With HISS, we obtain for TlHgCl3 in Pnma (on the r2SCAN+rVV10 structure) a calculated electronic band gap of 3.88 eV. As measured, it has a band gap of 2.74 eV (single crystal, 292 K, optical absorption edge).
Calculations on CdO in Fm-3m with r²SCAN+rVV10 yield a calculated electronic band gap of 0.08 eV. As measured, it has an optical gap of 2.29 eV (polycrystal, direct, Burstein-shifted, electron concentration 0.9 to 1.6e20 cm-3, photocurrent quantum yield spectra).
With HSE06+D3, we obtain for beta-K2SO4-type Ba2SiO4 a calculated electronic band gap of 6.52 eV.
With HSE06+D3, we obtain for CsSCN in Pnma a calculated electronic band gap of 5.49 eV.
Calculations on Li2In2GeSe6 in Cc (on the r2SCAN+rVV10 structure) with LC-ωPBE yield a calculated electronic band gap of 6.75 eV. As measured, Li2In2GeSe6 (Cc) has a band gap of 2.3 eV (powder).
With revPBE+D3, we obtain for santarosaite (CuB2O4) a calculated electronic band gap of 0.81 eV. In the lab, it shows an optical gap of 3.8 eV (onset of charge-transfer absorption; weaker crystal-field absorption at 1.35-2.5 eV).
With DD-RSH-CAM, we obtain for Ba3Er2P4S16 in Pbcn (on the r2SCAN structure) (remark: 4f levels left out) a calculated electronic band gap of 4.14 eV.
Calculations on β-AgI in P63mc with HSE06, corrected for spin-orbit coupling yield a calculated electronic band gap of 2.26 eV. Measurements on it find a band gap of 2.8 eV (wurtzite, 300 K).
Calculations on demicheleite-(Cl) (BiSCl) in Pnma (on the r2SCAN+rVV10 structure) with DD-RSH-CAM with spin-orbit coupling yield a calculated electronic band gap of 2.22 eV. Experimentally, BiSCl (Pnma) has a band gap of 1.89 eV (experimental value quoted from Springer Materials).
With DD-RSH-CAM with spin-orbit coupling, we obtain for KAg2PS4 in I-42m (on the r2SCAN structure) a calculated electronic band gap of 2.95 eV. In experiments on it, the optical gap is 2.92 eV (at an unstated temperature, from a Tauc plot).
Calculations on CdI2-type CoBr2 with r²SCANh yield a calculated electronic band gap of 3.01 eV. Experimentally, CoBr2 (P-3m1) has a band gap of 3.0 eV (film, 1 layer, scanning tunnelling spectroscopy).
With LC-ωPBE, we obtain for scheelite-type PbMoO4 (on the r2SCAN structure) a calculated electronic band gap of 8.68 eV.
With PBE0, we obtain for monoclinic NaSbS2 in C2/c (on the r2SCAN structure) a calculated electronic band gap of 2.19 eV. Experiment gives it a band gap of 1.73 eV (monoclinic, powder, 300 K, UV-Vis diffuse reflectance).
With r²SCAN0, we obtain for K2SiO3 in P21/c a calculated electronic band gap of 6.67 eV.
Calculations on K2Hg(CN)4 in Fd-3m with rev-vdW-DF2 yield a calculated electronic band gap of 5.78 eV.
Calculations on sulvanite (Cu3VS4) (on the r2SCAN structure) with HSE06 hybrid DFT yield a calculated electronic band gap of 2.04 eV. In experiments on Cu3VS4 (P-43m), the band gap is 1.3 eV (infrared absorption edge).
With HSE06 hybrid DFT, we obtain for rock-salt EuSe a calculated electronic band gap of 0.95 eV. In the lab, EuSe (Fm-3m) shows a band gap of 1.8 eV (NaCl structure, 4f7 to 4f6(5d6s)1 gap).
Calculations on IrS2 in Pnma (on the r2SCAN structure) with G₀W₀@r²SCAN, plus r²SCAN's shift by spin-orbit coupling yield a calculated electronic band gap of 1.01 eV. Measurements on IrS2 (Pnma) find an optical gap of 0.9 eV (298 K).
Calculations on beta-pyrochlore RbOs2O6 with optB88-vdW yield a calculated electronic band gap of 0.00 eV. As measured, it has a band gap of 0 eV (a metal, no gap).
Calculations on CdGeP2 chalcopyrite (on the r2SCAN structure) with r²SCAN's gap plus its shift to 300 K, by r²SCAN's harmonic phonons, and in part a learned potential's expansion of a structure that it relaxed and DFT didn't yield a calculated electronic band gap of 1.11 eV. Experimentally, it has a band gap of 1.72 eV (chalcopyrite, 298 K, direct).
With G₀W₀@HSE06, we obtain for Nb3Se5Cl7 in P21/m (on the r2SCAN+rVV10 structure) a calculated electronic band gap of 2.55 eV. In experiments on it, the band gap is 1.49 eV (monoclinic, 300 K).
With PBE0, we obtain for CsGdZnTe3 in Cmcm (on the r2SCAN+rVV10 structure) a calculated electronic band gap of 2.76 eV. Measurements on it find an optical gap of 2.13 eV (at an unstated temperature, by optical absorption, on a single crystal).
With G₀W₀@r²SCAN, plus r²SCAN's shift by spin-orbit coupling, we obtain for Li2In2GeS6 in Cc (on the r2SCAN structure) a calculated electronic band gap of 3.77 eV. As measured, it has a band gap of 3.45 eV.
Calculations on Pd(IO3)2 in Pbca with revTPSS yield a calculated electronic band gap of 1.19 eV.